{"formula": "BiFrZn", "case": "(11-20) thin film, about 9 Å thick, with As for the outermost Bi", "xc": "DFT (r2SCAN)", "electron affinity [eV]": 2.22}
{"formula": "trigonal Al2Cu3Ni", "sg": "P3m1", "case": "Si incorporated on the Al sublattice (SiAl) (site 3 of 4), 25% Si", "xc": "r2SCAN+rVV10", "spin polarisation near the Fermi level [%]": -16.48, "largest spin moment on one atom [μB]": 0.554}
{"formula": "dicobalt nitride", "case": "(100) thin film, about 8 Å thick, with Zn for the outermost Co", "xc": "DFT (PBEsol)", "net magnetic moment [μB/atom]": 0.05}
{"formula": "Co3ZnGa2", "sg": "P4/mmm", "case": "Al substituting for Co (next to 8 Ga), 1 in 12", "xc": "SOGGA", "remark": "doubtful: the average over energy may be far from the value at the Fermi level itself, and can even change the other way", "density of states within about 0.4 eV of the Fermi level [states/eV per atom]": 0.602}
{"formula": "tetragonal cuprous mercuric iodide", "sg": "P-42m", "xc": "hybrid DFT (HSE06)", "remark": "doubtful", "theoretical widest gap near the Fermi level [eV]": 1.411, "lab value": "Cu2HgI4 (I-42m): band gap 1.96 eV (film, optical measurement)"}
{"formula": "tetragonal Fe6Ni2PdPt", "sg": "P4mm", "xc": "hybrid DFT (HSE06)", "net magnetic moment [μB/atom]": 2.12}
{"formula": "monoclinic Ca3Ni7Zn2", "sg": "C2/m", "xc": "hybrid DFT (HSE06)", "density of states within about 0.4 eV of the Fermi level [states/eV per atom]": 0.423}
{"formula": "hexagonal AuCZr2", "sg": "P63/mmc", "case": "B incorporated on the C sublattice (BC), 1 in 8", "xc": "SOGGA", "remark": "doubtful: it includes the strain energy of another functional's geometry", "substitution energy [eV]": 0.91}
{"formula": "orthorhombic iridium(IV) fluoride", "sg": "Fdd2", "case": "(010)-oriented surface, 9.5 Å film", "xc": "DFT (r2SCAN)", "ionization energy [eV]": 7.44}
{"formula": "tetragonal Na2NiO2Rb", "sg": "I4/mmm", "case": "(100)-oriented surface, 9.3 Å film", "xc": "DFT (r2SCAN)", "ionization energy [eV]": 1.99}
{"formula": "tetragonal potassium manganese trifluoride", "sg": "I4/mcm", "xc": "DD-RSH-CAM", "remark": "not the ground state", "theoretical band gap [eV]": 8.15}
{"formula": "orthorhombic GeHfSi2TiV", "sg": "Pmmn", "xc": "hybrid DFT (HSE06)", "volume [Å³/atom]": 15.3}
{"formula": "Pt2ZnSi", "sg": "P21/m", "xc": "DFT (LDA)", "density of states within about 0.4 eV of the Fermi level [states/eV per atom]": 0.311}
{"formula": "tetragonal PRuSr", "sg": "P4/nmm", "case": "(100)-oriented surface, 4.0 Å film", "xc": "hybrid DFT (HSE06)", "theoretical band gap [eV]": 0.00}
{"formula": "BaCoF6", "sg": "R-3m", "xc": "hybrid DFT (HSE06)", "formation energy [eV/atom]": -2.69}
{"formula": "monoclinic HIOSr", "sg": "C2/m", "case": "neutral missing Sr atom (VSr), 32-atom cell", "xc": "N12", "remark": "doubtful: the moment doesn't fit the electron count, so bands are partly filled on this k-mesh", "net spin moment of the cell [μB]": 1.329, "largest spin moment on one atom [μB]": 0.392}
{"formula": "orthorhombic CdO3Sr2", "sg": "Immm", "case": "(010)-oriented surface, 10.1 Å film", "xc": "DFT (PBEsol)", "electron affinity [eV]": 2.11}
{"formula": "tetragonal CrCu2Se4", "sg": "P-42m", "xc": "hybrid DFT (HSE06)", "theoretical smallest direct gap [eV]": 0.943}
{"formula": "orthorhombic ordered InP0.5As0.5", "sg": "Pmn21", "case": "(100)-oriented surface, 10.6 Å film", "xc": "DFT (LDA)", "ionization energy [eV]": 5.11}
{"formula": "Ga3As2Sb", "sg": "Cmc21", "case": "(110) surface, 8.1 Å film", "xc": "HISS+SOC", "electron affinity [eV]": 3.60}
{"formula": "orthorhombic Hg2InRbTe4", "sg": "I222", "xc": "PET-MAD-S 1.6 (machine-learned potential)", "lowest optical phonon at the zone centre (negative if imaginary) [cm⁻¹]": 27.13}
{"formula": "KTcCl3", "sg": "Cc", "case": "Se substituting for Cl (site 1 of 6), 1 in 24", "xc": "hybrid DFT (HSE06)", "theoretical gap between filled and empty levels [eV]": 1.641, "net spin moment of the cell [μB]": 1, "largest spin moment on one atom [μB]": 0.463}
{"formula": "tetragonal Ag2Cu3", "sg": "P42/m", "xc": "r2SCAN+D3(BJ)", "density of states within about 0.4 eV of the Fermi level [states/eV per atom]": 0.269}
{"formula": "trigonal AuIn2Pd", "sg": "P-3m1", "xc": "DFT (r2SCAN)", "volume [Å³/atom]": 21.2}